When Si$_2$O$_3$ (Cmcm, #63) is calculated with r2SCAN+rVV10 (remark: doubtful: it includes the strain energy of another functional's geometry), the formation energy is -2.14 eV per atom.

We ran PBE+rVV10L on Zr$_5$Al$_2$C$_3$ (R$\bar{3}$m, #166) (remark: doubtful: it includes the strain energy of another functional's geometry) and found that its formation energy is -0.77 eV per atom.

When GeHf$_3$C$_3$Sn (P3m1, #156) (at 6 GPa) is calculated with PBE, the density of states within about 0.2 eV of the Fermi level is 0.125 states/eV per atom.

We ran PET-OMat-S (machine-learned potential) on t-ZrO$_2$ (+0.5% strain applied along the [110] axis) and found that its volume is 11.6 Å³ per atom. When unstrained ZrO2 (P42/nmc) is measured, the volume is 11.16 Å³/atom (diffraction).

We ran PBEsol on CsO (P$\bar{6}$2m, #189) and found that its lowest optical phonon at the zone centre (negative if imaginary) is 41.06 cm⁻¹, its mean electronic relative permittivity is 3.412 and its long-wavelength refractive index (mean over directions) is 1.847.

When WNbC (R3m, #160) is calculated with PET-MAD-S 1.6 (machine-learned potential), the lowest optical phonon at the zone centre (negative if imaginary) is 142.6 cm⁻¹.

When MoTaTe4 (P-6m2) (+2% biaxial strain in the (0001) plane) is calculated with r2SCAN, the density of states within about 0.2 eV of the Fermi level is 0.493 states/eV per atom.

We ran SCAN on IrCu2 (P-3m1) and found that its density of states within about 0.2 eV of the Fermi level is 0.659 states/eV per atom and its mean Fermi velocity is 4.405 10⁵ m/s.

We ran WC on GeHgSTe (P4/mmm) and found that its density of states within about 0.2 eV of the Fermi level is 0.254 states/eV per atom and its mean Fermi velocity is 7.100 10⁵ m/s.

When rock-salt CsF ((001) biaxial strain, ε = +3%) is calculated with PBEsol, the lowest optical phonon at the zone centre (negative if imaginary) is 80.63 cm⁻¹, the mean electronic relative permittivity is 2.358, the long-wavelength refractive index (mean over directions) is 1.536 and the birefringence (extraordinary less ordinary index) is 0.014. Experimentally, unstrained CsF (Fm-3m) has an electronic permittivity of 2.17 (square of refractive index, labelled sodium D line) and a refractive index of 1.48 (emission peak 390 nm).

When Y2Sc2GaN5 (C2/m) is calculated with r2SCAN, the volume is 12.5 Å³ per atom.

When K2LaAlTe4 (C2/m) is calculated with MACE-MPA-0+D3(BJ) (machine-learned potential) (remark: without LO-TO splitting), the highest zone-center phonon is 192 cm⁻¹.

We ran HSE03 on a sheet of InGaSe2 and found that its calculated smallest direct gap is 2.476 eV.

When GaBNAs (P3m1, #156) is calculated with PBEsol (remark: without LO-TO splitting), the highest zone-center phonon is 874 cm⁻¹.

We ran PBEsol+D3(BJ) on an isolated sheet of Bi$_3$P$_4$ and found that its work function is 5.39 eV.

We ran PBE+D3(BJ) on NbWSe4 (P-6m2) (+2.4% biaxial strain in the (0001) plane) and found that its volume is 21.2 Å³ per atom.